Simulation summary

We ran r²SCAN+rVV10 on V6WPd (Fmmm, no. 69) and found that its computed band gap is 0.0 eV.
We ran AM05 on Rb4WO5 (I4, no. 79) and found that its computed band gap is 2.9 eV.
We ran DD-RSH-CAM+SOC on C22H12S4 (P-1) and found that its computed band gap is 3.0 eV.
When InGa7Se5S3 (P3m1, no. 156) (-3% (0001) biaxial strain) is calculated with r²SCAN+D3(BJ), the computed band gap is 1.8 eV.
We ran HSE06 on Al6GaP4As3 (R3m) (-0.8% biaxial strain in the (0001) plane) and found that its computed band gap is 1.7 eV.
We ran HSE06+D3 on Ga7AlTeSe7 (P3m1, no. 156) and found that its computed band gap is 1.6 eV.
We ran PBEsol on Ni6AgAuZn4 (I4/mmm, no. 139) and found that its computed band gap is 0.0 eV.
When dimorphite (tetraarsenic trisulfide) (+1% equibiaxial strain in (001), other strain components zero) is calculated with rev-vdW-DF2, the computed band gap is 1.7 eV.
We ran optPBE-vdW on CaCoNiGe2 (I-4m2) and found that its computed band gap is 0.0 eV.
We ran GW (G0W0@PBE) on ordered GeS0.5Se0.5 (Pmn2_1, no. 31) (+1.6% equibiaxial strain in (010), other strain components zero) and found that its computed band gap is 1.5 eV. Measurements on unstrained GeS0.5Se0.5 (alloy, Pnma) find a band gap of 1.38 eV (polarised absorption and photoreflectance).
When chi-WCo3 (-2.4% (0001) biaxial strain) is calculated with PBEsol, the computed band gap is 0.0 eV.
We ran MS2 on lutetium sesquisulfide (R-3m, no. 166) and found that its computed band gap is 2.4 eV. Experimentally, Lu2S3 (corundum, R-3c) has a band gap of 3.18 eV.
When SnSi2O6 (C2, no. 5) (constrained to the Si2GeO6 lattice) is calculated with LAK, the computed band gap is 4.1 eV.
When Nb5Si3 (I4/mcm) (-1.5% uniaxial strain along [100]) is calculated with HISS, the computed band gap is 0.0 eV. Experimentally, unstrained Nb5Si3 (I4/mcm) has a band gap of 0 eV (metallic, no gap).
We ran HSE06 on dibismuth tritelluride (Fdd2, no. 43) and found that its computed band gap is 0.6 eV. In experiments on Bi2Te3 (rhombohedral tetradymite, R-3m), the band gap is 0.13 eV (earlier experiments).
We ran HSE06 on InB7P6As2 (P3m1, no. 156) and found that its computed band gap is 0.0 eV.
When BaVAs2O8 (C2/m, no. 12) (P = 15 GPa) is calculated with r2SCAN, the computed band gap is 0.6 eV.
When CsNiRhCl6 (P-31m, no. 162) is calculated with HSE06, the computed band gap is 0.0 eV.
We ran LDA on RbCO (I4/mmm) and found that its computed band gap is 2.4 eV.
We ran PBEsol+D3(BJ) on SrLaAgSe3 (C2/m, no. 12) (-1.5% (010) biaxial strain) and found that its computed band gap is 0.9 eV.
When Na3TaSe3Te (Cmc2_1, no. 36) is calculated with HSE06, the computed band gap is 2.0 eV.
We ran evGW@r²SCAN on ordered W0.75Mo0.25O3 (I4mm, no. 107) (P = 9 GPa) and found that its computed band gap is 1.5 eV.
When IrPt3Cu2Al3 (Pmm2, no. 25) is calculated with PBEsol, the computed band gap is 0.0 eV.
We ran LAK on Pd7Ni2Sn2Sb (P-3m1) and found that its computed band gap is 0.0 eV.